Computed values

Hf2Co (space group #140), on the lattice of Ta2Co
functional: r2SCAN
calculated energy band gap: 0.00 eV
measured: unstrained Hf2Co (E9_3, Fd-3m): band gap 0 eV (a metal, no gap)

MnMoS4Cl (space group #129)
functional: r2SCANh
calculated energy band gap: 0.00 eV

Hf4AuGeC2 (space group P-6m2), -3% biaxial strain in the (0001) plane
functional: r2SCAN+SOC
calculated energy band gap: 0.00 eV

C5H9NO3S (space group #1), at 4.5 GPa
functional: HSE06+D3(BJ)
calculated energy band gap: 5.40 eV

RbScGaF7 (space group #38), +1.2% uniaxial strain along [001]
functional: HSE06
calculated energy band gap: 7.11 eV

Nb6NiBi2 (space group #189), on the lattice of Mn6NiBi2
functional: HSE06
calculated energy band gap: 0.00 eV

YScInN3 (space group #44), +0.75% uniaxial strain along [001]
functional: HSE06
calculated energy band gap: 2.25 eV

RhPt2Cu4Ni (space group #139), -0.5% biaxial strain in the (001) plane
functional: HISS+SOC
calculated energy band gap: 0.00 eV

MgSc2N (space group #194), +3% biaxial strain in the (0001) plane
functional: HSE06
calculated energy band gap: 0.00 eV

LiZnSeH (space group #166)
functional: HSE06
calculated energy band gap: 3.25 eV

ordered Mg0.25Cd0.5Hg0.25Te (space group #156), P3m1 order with 10% unlike pairs
functional: DSH
calculated energy band gap: 1.18 eV

Au5Cu3 (space group #123)
functional: HSEsol
calculated energy band gap: 0.00 eV

V2Ir3Zn (space group P4/mmm)
functional: LDA (VWN)
calculated energy band gap: 0.00 eV

greenockite (CdS), +1% uniaxial strain along [1-100]
functional: DD-r2SCANH
calculated energy band gap: 2.52 eV
measured: unstrained CdS (P63mc): band gap 2.58 eV (at 1.3 K)

Mg5Ir6Al (space group Immm)
functional: mBEEF
calculated energy band gap: 0.00 eV

CsUAuTe3 (space group #63)
functional: HSE06
remark: doubtful
calculated energy band gap: 1.10 eV

PbCdSeTe (space group #10)
functional: r2SCAN
remark: doubtful: the gap is so narrow that the bands may be crossed or inverted
calculated energy band gap: 0.04 eV

Hf2Sn3S6Se4 (space group P3m1), at 3 GPa
functional: SCAN+rVV10
calculated energy band gap: 0.87 eV

Si2H4O2SSe (space group Pc)
functional: optB88-vdW
calculated energy band gap: 3.14 eV

YCu2GeP (space group I4mm), on the lattice of YRu2GeP
functional: OFR2
calculated energy band gap: 0.00 eV

CuNi5Al2 (space group #139)
functional: HSEsol
calculated energy band gap: 0.00 eV

Sr2Sc2O5 (space group #123), on the lattice of Sr2Lu2O5
functional: HSE06
calculated energy band gap: 3.39 eV

Br (space group Cmce)
functional: r2SCANh
calculated energy band gap: 2.68 eV

AgHg2GaSe3S (space group #8)
functional: evGW0@r2SCAN
calculated energy band gap: 0.47 eV

coronene (C24H12), at 2 GPa
functional: HSE06+D3
calculated energy band gap: 2.94 eV
measured: C24H12 (P21/c): optical gap 2.8 eV (film, 100 nm, electron energy-loss spectroscopy)

MnTe (space group #129)
functional: r2SCAN-L
remark: not the ground state
calculated energy band gap: 0.00 eV
measured: MnTe (B8, P63/mmc): optical gap 1.3 eV

Nb6Pt7 (space group R-3m)
functional: AM05
calculated energy band gap: 0.00 eV

NiTa2O6 (space group #65)
functional: HSE06
remark: not the ground state
calculated energy band gap: 2.98 eV

ZrPt2S6 (space group #12), -1.5% uniaxial strain along [010]
functional: CAM-B3LYP
calculated energy band gap: 4.75 eV

spinel MgTi2O4, -2.4% uniaxial strain along [111]
functional: PBEsol+DMFT
calculated energy band gap: 0.00 eV

Pd2Ag2Sn3 (space group #38)
functional: HSE03
calculated energy band gap: 0.00 eV

2H-TaS2 (space group P63/mmc), +2.4% uniaxial strain along [1-100]
functional: r2SCAN+rVV10
calculated energy band gap: 0.00 eV